DFT results

stannous fluoride(111) slab (space group Fm3̄m), 6.7 Å film
functional: SevenNet-l3i5 (machine-learned potential)
γ_surf: 0.0 J m⁻²

InGaAl4As6 (space group C222)
functional: rev-vdW-DF2
electron band mass: 0.07 m_0

Ca₂ZnGe₃H₂ (space group Pm), Li_Ca (site 1 of 2), 1 in 8
functional: PBEsol
remark: doubtful: it includes the strain energy of another functional's geometry
ΔE_sub: 1.8 eV

scandium oxide (space group R3m)
functional: PBE
remark: doubtful: it includes the strain energy of another functional's geometry
formation enthalpy: -3.4 eV/atom
experiment: Sc2O3 (C-type (bcc), Ia-3): formation enthalpy = -1909 kJ/mol (298.15 K)

ordered AlTe₀.₅Se₀.₅, freestanding sheet
functional: r²SCAN+D4
E_vac − E_VBM: 5.7 eV

Ag₂Cr₃Se₄S₂Te (space group P3)
functional: rev-vdW-DF2
DOS near EF (about ±0.4 eV): 0.462 states/eV per atom
spin polarization ratio near the Fermi energy: 68.97 %
largest local magnetic moment (spin contribution): 0.736 Bohr magnetons

infinite-layer CaCuO₂, neutral V_O, 32-atom cell, from the pure elements
functional: AM05
remark: doubtful: it includes the strain energy of another functional's geometry
E_form: 2.3 eV

Sc₂AlRu₃ (space group P3̄m1)
functional: PET-MAD-S 1.6 (machine-learned potential)
formation enthalpy: -0.6 eV/atom

epsilon-GaTe (space group P-6m2)
functional: r²SCAN+D3(BJ)
lattice parameter a: 4.070 Å
cell parameter along the c axis: 16.86 Å

lithium (space group Fm3̄m)
functional: LDA
DOS near EF (about ±0.4 eV): 0.495 states/eV per atom
ħω_p (directional average): 6.638 eV
directionally averaged resistivity–mean free path product: 9.348 10⁻¹⁶ Ω m²
experiment: Li (Im-3m): plasma energy = 6.4 eV (by fitting optical data)

costibite cobalt antimony sulfide, neutral Sb_Co, 24-atom cell, from the pure elements
functional: PBE
remark: doubtful: it includes the strain energy of another functional's geometry
E_form: 4.7 eV

ordered Hg₀.₅Zn₀.₅Te (space group P6₃mc), neutral V_Zn, 32-atom cell, from the pure elements
functional: optB88-vdW
remark: doubtful: it includes the strain energy of another functional's geometry
E_form: 1.4 eV

Cd₇Ag (space group Fm3̄m)
functional: vdW-DF-C09
atomic volume: 20 Å3/atom

CuP2 (space group P21/c), (001) surface, 13.9 Å film
functional: PBE
E_vac − E_VBM: 5.3 eV

CuPt-ordered In₀.₅Ga₀.₅Sb(112̄0) slab, 6.8 Å film
functional: PBE
E_vac − E_VBM: 4.6 eV

Hg₃Zn₃Se₃TeS₂ (space group P31m)
functional: r²SCAN+D3(BJ)
electron band mass: 0.06 m_0

ordered InSe₀.₅S₀.₅ (space group Pm)
functional: PBE+D3
mh* (harmonic average over directions): 0.206 m_0

HfZr₂N₃ (space group P3̄m1)
functional: LDA
DOS near EF (about ±0.2 eV): 0.292 states/eV per atom

InBP₂ (space group P4̄m2), Ge_B, 1 in 8
functional: mBJ
calculated widest gap in the density of states around EF: 0.472 eV
calculated energy separation between the highest filled and lowest empty states: 0.000 eV

indium, (001) slab, about 9 Å thick
functional: r2SCAN
calculated band gap Eg: 0.0 eV

low quartz (silica), (0001) surface, 5.5 Å film
functional: PBEsol
E_vac − E_VBM: 8.3 eV
experiment: SiO2 (amorphous): ionisation energy = 9.4 eV

La₂CdSi(010) slab (space group Amm2), 4.5 Å film
functional: LDA
remark: doubtful: it includes the strain energy of another functional's geometry
γ_surf: 1.0 J m⁻²

ordered W₀.₅Mo₀.₅ (space group C2/m), Mn_W (next to 4 Mo and 4 W), 1 in 12
functional: PBEsol
DOS near EF (about ±0.4 eV): 0.625 states/eV per atom
spin polarization ratio near the Fermi energy: 10.44 %
net spin magnetization integrated over the cell: 1.99 Bohr magnetons
largest local magnetic moment (spin contribution): 2.001 Bohr magnetons

libethenite HCu₂PO₅
functional: r2SCAN
largest local magnetic moment (spin contribution): 0.727 Bohr magnetons

MgCd₅S₃Te₃ (space group Pm)
functional: MACE-MPA-0 (machine-learned potential)
formation enthalpy: -0.6 eV/atom

geikielite (magnesium titanate), (0001) surface, 18.7 Å film
functional: HSEsol
E_vac − E_VBM: 5.2 eV

ordered Mg₀.₅Zn₀.₅O(112̄0) slab (space group R3̄m), 4.5 Å film
functional: HSE06@PBE
calculated minimum direct band gap: 2.021 eV
experiment: Mg0.5Zn0.5O (alloy, P63mc): band gap = 4.5 eV (film)

C (space group R-3m), sheet, 2 layers
functional: LDA
conduction band minimum below the vacuum level: 4.6 eV
experiment: C (graphene, P6/mmm): electron affinity = 4.6 eV (monolayer)

eta2-AlCu(100) slab (space group C2/m), 13.9 Å film
functional: r2SCAN
calculated band gap Eg: 0.0 eV
experiment: bulk AlCu (C2/m): band gap = 0 eV (metallic, no gap)

wurtzite cadmium telluride(101̄0) slab, 7.9 Å film
functional: HSE06@PBE
calculated band gap Eg: 2.1 eV
experiment: CdTe (P63mc): band gap = 1.47 eV (film, UV-Vis absorption)

W₃Ge₂Si₄(010) slab (space group C2/m), 9.2 Å film
functional: PW91
vacuum work function: 4.3 eV

AlN (space group F-43m), neutral Al vacancy, 54-atom cell
functional: r²SCAN+rVV10
net spin magnetization integrated over the cell: 3 Bohr magnetons
largest local magnetic moment (spin contribution): 0.480 Bohr magnetons